Simulation summary

fluorite CaF2, -3% biaxial strain in the (001) plane, other dimensions held
functional: PBEsol
reciprocal of the direction-averaged inverse hole effective mass: 1.790 m_0
energy difference ΔE with respect to the unstrained lattice: 19.03 meV per atom
mean biaxial stress (tension positive): -7.356 GPa

ZnSe, at 0.5 GPa
functional: mBJ
reciprocal of the direction-averaged inverse hole effective mass: 0.396 m_0
observed: ZnSe (F-43m) at ambient pressure: hole mass = 0.6 m_e (density-of-states)

rock-salt CaS [Fm-3m, #225]
functional: PBEsol+D3
reciprocal of the direction-averaged inverse hole effective mass: 0.457 m_0

AgI [F-43m]
functional: rSCAN
reciprocal of the direction-averaged inverse hole effective mass: 0.475 m_0

B3 AlP, +0.5% biaxial strain in the (001) plane
functional: PBE+D3
reciprocal of the direction-averaged inverse hole effective mass: 0.350 m_0
energy difference ΔE with respect to the unstrained lattice: 0.399 meV per atom
mean biaxial stress (tension positive): 0.623 GPa

c-BN, -2.4% uniaxial strain along [110]
functional: PBEsol
reciprocal of the direction-averaged inverse hole effective mass: 0.533 m_0
energy difference ΔE with respect to the unstrained lattice: 10.64 meV per atom
uniaxial stress (tension positive): -23.41 GPa

nitratine (NaNO3) [R-3c]
functional: GLLB-SC
remark: doubtful
reciprocal of the direction-averaged inverse hole effective mass: 9.326 m_0

AlAs, -1.2% uniaxial strain along [110]
functional: PBEsol
reciprocal of the direction-averaged inverse hole effective mass: 0.249 m_0
energy difference ΔE with respect to the unstrained lattice: 1.104 meV per atom
uniaxial stress (tension positive): -1.287 GPa

wurtzite AlN [P63mc], -1% biaxial strain in the (0001) plane
functional: r2SCAN+rVV10
reciprocal of the direction-averaged inverse hole effective mass: 0.694 m_0
energy difference ΔE with respect to the unstrained lattice: 3.416 meV per atom
mean biaxial stress (tension positive): -5.150 GPa

delafossite AgInO2 [R-3m], +0.5% biaxial strain in the (0001) plane
functional: SCAN
remark: doubtful
reciprocal of the direction-averaged inverse hole effective mass: 1.190 m_0

hexagonal ZnS, -2% biaxial strain in the (0001) plane
functional: PBEsol+D3
reciprocal of the direction-averaged inverse hole effective mass: 0.434 m_0
energy difference ΔE with respect to the unstrained lattice: 8.806 meV per atom
mean biaxial stress (tension positive): -3.558 GPa
observed: unstrained ZnS (P63mc): hole mass = 1.4 m_e (along c, top)

antifluorite Li2Se [Fm-3m]
functional: LDA+SOC
reciprocal of the direction-averaged inverse hole effective mass: 0.523 m_0

BAlP2 [P-4m2]
functional: GLLB-SC
reciprocal of the direction-averaged inverse hole effective mass: 0.381 m_0

GaSb, at 1 GPa
functional: MS2
reciprocal of the direction-averaged inverse hole effective mass: 0.075 m_0
observed: GaSb (F-43m) at ambient pressure: hole mass = 0.06 m_e (smallest effective mass)

cubic SrF2 [Fm-3m]
functional: PBE
remark: doubtful
reciprocal of the direction-averaged inverse hole effective mass: 2.311 m_0

CsCl-type CsI
functional: r2SCAN
reciprocal of the direction-averaged inverse hole effective mass: 1.008 m_0

CdBeSSe [R3m, #160]
functional: PBEsol
reciprocal of the direction-averaged inverse hole effective mass: 0.379 m_0
shear modulus (VRH average): 27.33 GPa
modulus of elasticity (Hill average): 72.04 GPa
C11: 98.27 GPa
C12: 42.30 GPa

AlBPSb [P3m1, #156]
functional: PBEsol+D3(BJ)
reciprocal of the direction-averaged inverse hole effective mass: 0.274 m_0

Sr2ZnN2 [I4/mmm, #139], on the lattice of Ca2ZnN2
functional: PBE
reciprocal of the direction-averaged inverse hole effective mass: 0.613 m_0

InI [Cmcm]
functional: GLLB-SC
reciprocal of the direction-averaged inverse hole effective mass: 0.206 m_0

geikielite (MgTiO3) [R-3]
functional: LDA
remark: doubtful
reciprocal of the direction-averaged inverse hole effective mass: 2.384 m_0

B2NP [Amm2, #38]
functional: PBE+D3(BJ)
remark: doubtful: the gap is so narrow that the bands may be inverted
reciprocal of the direction-averaged inverse hole effective mass: 0.254 m_0

c-BP
functional: GFN1-xTB (tight binding)
reciprocal of the direction-averaged inverse hole effective mass: 0.238 m_0

CsAu [Pm-3m, #221], -3.6% uniaxial strain along [001]
functional: r2SCAN
reciprocal of the direction-averaged inverse hole effective mass: 0.174 m_0